Within r²SCAN, CrCu3Te4 (space group P-43m) is found to have a magnetization M of 0.1 μB/atom.
hexagonal lanthanum oxysulphide (+3% biaxial strain in the (0001) plane) was studied in GGA-PBEsol, where its volume equals 20 Å³/atom. As measured, unstrained La2O2S (P-3m1) has a volume of 19.70 Å³/atom (diffraction).
Within GGA-PBEsol, ZrW3Si2 (space group Fmm2) is found to have a heat of formation of -0.3 eV per atom.
CdScAu (space group P-62m) was studied in r²SCAN+SOC, where its volume equals 20 Å³/atom.
cubic LaNiO3 was studied in r²SCAN, where its volume equals 11 Å³/atom. Measurements on LaNiO3 (R-3c) find a volume of 11.25 Å³/atom (diffraction).
KScC2O6 (space group R-3) was studied in r²SCAN, where its ρ_calc equals 2.644 g/cm³, its avg. NN distance r_NN equals 1.516 Å, its a-axis length equals 5.052 Å, its lattice parameter c equals 17.39 Å and its average nearest-neighbor distance at the 6-coordinate Sc site equals 2.097 Å.
Within r²SCAN, Ag2Cd2InGa (space group Pm) (+1.2% biaxial strain in the (001) plane) is found to have a volume of 20 Å³/atom.
Within RPA@r²SCAN, CrGaBr2F (space group P4/mmm) (spins ferromagnetic) (remark: doubtful: it includes the strain energy of another functional's geometry) is found to have a heat of formation of -1.3 eV per atom.